crystal  symmetry  system  functional  remark  result  measured
FeSi-type RuGe  -  -3% biaxial strain in the (001) plane  PET-OMat-S (machine-learned potential)  -  energy relative to the unstrained cell 17.46 meV/atom; mean in-plane stress, positive in tension -6.784 GPa  -
ScTaS₂  P3̄m1  +1.5% biaxial strain in the (11-20) plane  DFT-PBE  -  calculated band gap 0.0 eV  -
ZrCu  P4/nmm  -  PW91  -  calculated band gap 0.0 eV  -
Ga2AlAs3  Cm  -  PET-OMat-S (machine-learned potential)  -  volume 24 Å³ per atom  -
Ag3CuAl8  C222  -  MACE-MPA-0 (machine-learned potential)  without LO-TO splitting  top optical phonon 277 cm⁻¹  -
Ti₃VSi₈  C222  +2% biaxial strain in the (001) plane, other dimensions held  DFT-PBEsol  -  calculated band gap 0.0 eV  -
SnSi₄Ge₅  I4̄  -1.6% uniaxial strain along [001]  DFT-PBEsol  -  volume 22 Å³ per atom  -
NbSiC2  P3m1  -  DFT-PBEsol  -  density of states within about 0.2 eV of the Fermi level 0.590 states/eV per atom; mean Fermi velocity 3.031 10⁵ m/s; shear modulus (Hill average) 87.59 GPa; Young's modulus (Hill average) 229.2 GPa; elastic constant C11 349.6 GPa; elastic constant C12 126.7 GPa  -
HfZr₃O₈  Pmmm  on the lattice of HfTi3O8  DFT-PBE  doubtful  mean electron mass 0.70 electron masses  -
Sr₂ScNbO₆  I4/m  +1.5% uniaxial strain along [100]  DFT-r2SCAN  -  volume 13 Å³ per atom  -
MgSnGe₂Sb₄  Cm  +3% uniaxial strain along [010]  DFT-PBE  -  volume 28 Å³ per atom  -
BiRuO₃  R3c  -  PET-OMat-S (machine-learned potential)  -  volume 12 Å³ per atom  -
Y2AgO4  I4/mmm  at 8 GPa  DFT-PBEsol  -  lattice constant a 3.950 Å; lattice constant c 11.10 Å; density 6.704 g/cm³; mean distance to the nearest neighbour 2.129 Å; shortest distance from Y to its first shell of neighbours 2.245 Å; longest distance from Y to its first shell of neighbours 2.245 Å  -
LaNiO3  Pm-3m  -  WC  -  density of states within about 0.2 eV of the Fermi level 0.299 states/eV per atom  -
NiAs-type PtBi  P6₃/mmc  -  PET-OMAD-S (machine-learned potential)  -  volume 23 Å³ per atom  volume 22.13 Å³/atom (diffraction)
InAlO3  P63/mmc  +2% biaxial strain in the (10-10) plane, other dimensions held  PET-OMAD-S (machine-learned potential)  -  lowest optical phonon at the zone centre (negative if imaginary) 87.53 cm⁻¹  -
CdI2-type SnSe₂  -  +1.5% shear strain between [1-100] and [11-20]  PBE+D3  without LO-TO splitting  top optical phonon 238 cm⁻¹  -
rock-salt LiCl  Fm3̄m  -2% biaxial strain in the (001) plane  DFT-PBE  -  volume 17 Å³ per atom  unstrained LiCl (Fm-3m): volume 17.00 Å³/atom (diffraction)
W₇Ta  P4̄m2  -  PET-OMat-S (machine-learned potential)  without LO-TO splitting  top optical phonon 255 cm⁻¹  -
Cs₂SnBrClI₄  I4mm  -  DFT-PBEsol  doubtful: the gap is so narrow that the bands may be inverted  hole mass (harmonic mean over directions) 0.710 m_e  -
TiZrO₄  Cmmm  -  DFT-PBEsol  -  volume 11 Å³ per atom  -
MoReS₂Se₂  P6̄m2  +1.2% biaxial strain in the (0001) plane  optB88-vdW  -  density of states within about 0.2 eV of the Fermi level 0.455 states/eV per atom  -
SrCaTi₂O₆  I4̄2m  -4.5% biaxial strain in the (001) plane  rigid-ion Morse (force field)  -  volume 11 Å³ per atom  -
InGaPSb  P3m1  -  optB86b-vdW  doubtful: it includes the strain energy of another functional's geometry  energy of formation -0.1 eV per atom  -
Sr₂ZnN₂  I4/mmm  +2% biaxial strain in the (001) plane  optB88-vdW  -  lowest optical phonon at the zone centre (negative if imaginary) 109.2 cm⁻¹  -
BiSbS₃  R3m  -  PBE0@PBE  -  calculated band gap 1.3 eV  -
Cs₄SnS₄  P4̄3m  -0.75% uniaxial strain along [110]  PET-MAD-S 1.6 (machine-learned potential)  -  energy relative to the unstrained cell 0.189 meV/atom; uniaxial stress, positive in tension -0.189 GPa  -
B2 CoAl  Pm3̄m  +1% biaxial strain in the (001) plane, other dimensions held  EAM (force field)  -  energy relative to the unstrained cell 2.048 meV/atom; mean in-plane stress, positive in tension 2.389 GPa  -
GeC  F4̄3m  on the lattice of SiC  DFT-r2SCAN  -  mean electron mass 0.31 electron masses  -
face-centered cubic Au  -  -  DFT-PBE  -  bulk modulus 146 GPa  bulk modulus 165 GPa (typical value)
SnGeSb₄Te₈  -  2D sheet, -1% uniaxial strain along a shortest lattice vector  HSE03  -  electron affinity 4.2 eV  -
ZrNbMn  Imma  -  SevenNet-0 (machine-learned potential)  doubtful: it relaxed to a cell whose proportions differ from the given one's by over 8%; without LO-TO splitting  top optical phonon 199 cm⁻¹  -